Computed values

Formula	Symmetry	System	Method	Remark	Theoretical E_gap [eV]	expt.
1:2 ordered perovskite barium magnesium tantalate	-	-	HSE06	-	4.93	-
monoclinic Bi3SbSeTe5	Pm	+1% biaxial strain in the (001) plane	HSEsol	-	0.44	-
monoclinic potassium bifluoride (KHF2)	C2/m	on the lattice of TlHF2	PBEsol	-	6.39	-
trigonal Ta3Co7RuAl	P3m1	-	PBEsol+SOC	-	0.00	-
tetragonal TaV7	I4/mmm	at 12 GPa	PBEsol	-	0.00	-
monoclinic Ge3Si2C	Cm	+1% biaxial strain in the (001) plane	GFN1-xTB (tight binding)	doubtful: so small a gap may close between the k-points	0.07	-
rhombohedral Mn2ZnC	R-3m	-	r2SCAN	-	0.00	-
rhombohedral GaAl4P4Sb	R3m	-	PBEsol	-	0.00	-
monoclinic Li2Ga2S3Te	C2	-	HSE06	-	3.53	-
Mg4S2I3Br	Cm	on the lattice of Mg4Se2I3Br	HISS	-	3.95	-
rhombohedral Sc6TeO12	R-3	-	HSE06	-	5.53	-
trigonal ZrTi2Pt3Si3	P3m1	-	HSE06	-	1.81	-
trigonal InScB2N4	P3m1	-	PBEsol	-	1.09	-
tetragonal Zr4NbN4	I4/m	-	vdW-DF-cx	-	0.00	-
WTe2	P-6m2	-	LDA	-	0.89	WTe2 (1T', 6-layer polytype): band gap 0.06 eV (quantum spin Hall monolayer on bilayer graphene/6H-SiC, ARPES)
orthorhombic La2Cu2O5	Pbam	-	HSE06	-	0.00	-
triclinic Pb3AsO4F3	P1	-	HSE06	-	4.98	-
hexagonal lanthanum oxide	P-3m1	-2% biaxial strain in the (11-20) plane	LDA	-	3.67	unstrained La2O3 (P-3m1): band gap 6.0 eV (approximate)
Na2InAlSe4	I-4	-	r2SCAN	-	2.53	-
orthorhombic SrNiF4	Cmcm	-	SOGGA	-	0.64	-
orthorhombic MgZnIn4O8	Amm2	-	mBJ	-	2.88	-
monoclinic Pt3Ni3Ge4	Cm	at 10 GPa	MS1	-	0.00	-
AlB2-type vanadium diboride	P6/mmm	-2.4% biaxial strain in the (0001) plane	LAK	-	0.00	unstrained VB2 (P6/mmm): band gap 0 eV (a metal, no gap)
hexagonal HfMoSi	P-62m	-	HSE06	-	0.00	-
monoclinic C6H5N3OS	P2_1	at 4 GPa	ωB97X	-	8.17	-
rhombohedral InGa2BSb4	R3m	at 1 GPa	HSE06	-	0.00	-
Co4NiAl5	P4/mmm	-	optB88-vdW	-	0.00	-
tetragonal BaPd2Sb2	I4/mmm	+3.6% uniaxial strain along [100]	HSEsol	-	0.00	-
tetragonal Rh8Ag	I4/mmm	on the lattice of Pt8Ag	optPBE-vdW	-	0.00	-
tetragonal LaMnGe	P4/nmm	-	PBEsol+DMFT	-	0.00	-
trigonal PbCd2S3	P3m1	-	LDA	-	1.24	-
orthorhombic InAl3P3Sb	Pmm2	-	HSE06@PBE	-	1.53	-